| crystal | space group | case | functional | remark | ΔHf [eV/atom] | measured |
|---|---|---|---|---|---|---|
| YTaMo2W2 | Imm2 | - | PW91 | doubtful: it includes the strain energy of another functional's geometry | 0.09 | - |
| HgCdMgTe3 | C222, orthorhombic | - | r2SCAN meta-GGA | - | -0.60 | - |
| CdMg2Se2S | Cmc21, orthorhombic | - | r2SCAN meta-GGA | - | -1.27 | - |
| BiSbSe3 | R3m, rhombohedral | - | PBE+D3(BJ) | - | -0.33 | - |
| VRhSn2Te6 | - | isolated sheet | r2SCAN meta-GGA | doubtful: it includes the strain energy of another functional's geometry | -0.26 | - |
| Pt2SiGe | Pmc21 | - | r2SCAN meta-GGA | doubtful: it includes the strain energy of another functional's geometry | -0.57 | - |
| Mo2Ta | Fmmm, orthorhombic | - | AM05 | doubtful: it includes the strain energy of another functional's geometry | -0.08 | - |
| M'-type yttrium tantalate | - | - | DFT (PBE) | doubtful: it includes the strain energy of another functional's geometry | -3.34 | formation enthalpy = -2067 kJ/mol (M' monoclinic, powder, 298 K, oxide melt solution calorimetry with literature oxide enthalpies) |